cubic SrTiO3 (Pm-3m)
functional: the Bethe-Salpeter equation (on r²SCAN's bands)
BSE binding energy of the lowest singlet exciton: 0.221 eV
ΔEST: 8.5 meV
oscillator strength of the first bright exciton along its strongest polarization direction: 2.6 per nm³
total oscillator strength of the lowest bright exciton: 2.56 per nm³
energy difference ΔE between the first non-dark singlet state and the lowest singlet state: 11 meV
splitting between the lowest singlet and the lowest bright exciton: 11 meV

Rb₄ZrTe₄ (P4₂/nmc, No. 137)
functional: HSE06
a-axis lattice thermal conductivity at room temperature (BTE, HSE06): 0.35 W/(m·K)
lattice thermal conductivity κb at room temperature from HSE06 BTE calculations: 0.35 W/(m·K)
κL along c at room temperature (HSE06, phonon BTE): 0.30 W/(m·K)
cutoff MFP giving half of the total lattice thermal conductivity at room temperature by the BTE with the HSE06 hybrid functional: 13.5 nm
directionally averaged lattice thermal conductivity κL of the isotopically pure crystal at room temperature from the HSE06 phonon BTE: 0.34 W/(m·K)
τ_4ph⁻¹/τ_tot⁻¹ for heat-carrying phonons at room temperature (HSE06, Boltzmann equation): 19.4 %

Na2C2O4 (P21/c)
functional: r2SCAN
volume: 11.6 Å³ per atom
lab value: volume 11.92 Å³/atom (295 K, diffraction)

La₃SnSi (Cmmm, No. 65)
functional: r²SCAN+rVV10
modulus of rigidity: 31 GPa
E-modulus: 78 GPa

ScNiBC (P4/nmm, No. 129)
functional: r2SCAN
volumetric mass density: 4.94 g/cm3
energy above the lowest-energy combination of other phases: -31 meV atom⁻¹
cohesive energy Ec: 6.26 eV per atom
electronic DOS g(EF): 0.17 per eV per atom

orthorhombic dicalcium silicide
functional: HSE06+D3
volume: 25.9 Å³ per atom

3R-zirconium dichloride
functional: derived from AMSET without the carriers' screening of phonons (r²SCAN's bands fitted to HSE06's, with spin-orbit coupling), and from the phonons' Boltzmann equation (r²SCAN+rVV10)
p-type zT_max at 900 K with κ_lat extrapolated from 300 K: 0.494

Ti2NbGe2 (P4/mbm)
functional: r2SCAN
volume: 16.1 Å³ per atom

Tb₃Ag₃Ga₈ (Immm, No. 71)
functional: r2SCAN
modulus of rigidity: 51 GPa
E-modulus: 129 GPa

Sc3GaO (Pm-3m)
functional: PBEsol
room-temperature resistivity: 26.4 micro-ohm cm

SrCu3Sn4O12 (Im-3)
functional: Boltzmann equation in r²SCAN+U
average frequency-normalised phonon broadening at room temperature from r2SCAN+U Boltzmann transport calculations: 1.06 %

LaYMg₄ (F-43m, No. 216)
functional: anisotropic Eliashberg theory in r²SCAN
anisotropic Eliashberg Tc (r2SCAN): 3.7 K